With DFT (r2SCAN), we obtain for Pt2CdZn (P4/mmm) a room-temperature resistivity of 3.4 uOhm cm.
Calculations on orthorhombic Mg₂ZnCdPt₂O₈ (Imm2, no. 44) with DFT (PBEsol) yield a mean atomic volume of 11.6 Å3/atom.
Calculations on rhombohedral ordered Mg₀.₄Zn₀.₆Te (R3m, no. 160) with MACE-MPA-0 (machine-learned potential) yield a mean atomic volume of 31.7 Å3/atom.
With PBEsol+DMFT, we obtain for Ti4AsSiN2 (P-6m2) a calculated band gap E_g of 0.00 eV.
Experiment gives CuInSe2 (I-42d) a volume of 24.30 Å³/atom (293 K, diffraction). Calculations on tetragonal CuInSe₂ (I4̄2m, no. 121) with PET-MAD-S 1.6 (machine-learned potential) yield a mean atomic volume of 26.4 Å3/atom.
Calculations on monoclinic SrCa₂In₂As₄ (C2/m, no. 12) with SOGGA11 yield a mean atomic volume of 30.9 Å3/atom.
Calculations on monoclinic AuPS₂ (Pm, no. 6) (+2% biaxial strain parallel to (100)) with optB86b-vdW (remark: without LO-TO splitting) yield a maximum zone-center phonon frequency (no LO-TO splitting) of 554 cm-1.
Calculations on tetragonal MgLaPd₂ (P4/mmm, no. 123) with WC (remark: doubtful) yield a D(E) averaged from about 0.2 eV below to about 0.2 eV above E_F of 0.453 states/eV per atom.
Calculations on AgLaCoAl2 (P4/mmm) (on the lattice of MgLaCoAl2) with hybrid DFT (HSE06) yield a D(E) averaged from about 0.2 eV below to about 0.2 eV above E_F of 0.360 states/eV per atom, a near-E_F spin polarization of -24.36 % and a highest spin moment of any atom of 1.618 Bohr magnetons.
With optB88-vdW, we obtain for Zr2Ir3Al2 (R-3m) (on the lattice of Zr2Ir3In2) a calculated band gap E_g of 0.00 eV.
Calculations on KY2NbO6 (C2/m) (on the lattice of KLa2NbO6) with hybrid DFT (HSE06) yield a calculated minimum vertical band gap of 5.317 eV.
With PET-MAD-S 1.6 (machine-learned potential), we obtain for rhombohedral BeCd₂ZnTe₄ (R3m, no. 160) a G_H of 18.91 GPa, an E_Hill of 49.52 GPa, an elastic constant C11 of 68.83 GPa, an elastic constant C12 of 28.69 GPa, an elastic constant C13 of 26.83 GPa and an elastic constant C33 of 89.23 GPa.
When CS2 (Cmce) is measured, the highest zone-centre phonon is 1530 cm⁻¹ (ATR infrared). Calculations on orthorhombic CS₂ (Cmce, no. 64) with r2SCAN+D3(BJ) (remark: without LO-TO splitting) yield a maximum zone-center phonon frequency (no LO-TO splitting) of 1577 cm-1.
Calculations on t-HfO₂ (+1.5% biaxial strain parallel to (110)) with DFT (r2SCAN) yield a strain energy per atom of 6.147 meV/atom and an avg. in-plane stress (+ = tension) of 6.162 GPa.
Calculations on cubic TiNiCuAl (F4̄3m, no. 216) (+1% biaxial strain parallel to (001)) with DFT (PBEsol) yield a mean atomic volume of 12.8 Å3/atom.
Calculations on ZrS3 (P21/m) (+3% uniaxial strain along [010]) with rVV10 yield a mean atomic volume of 21.7 Å3/atom.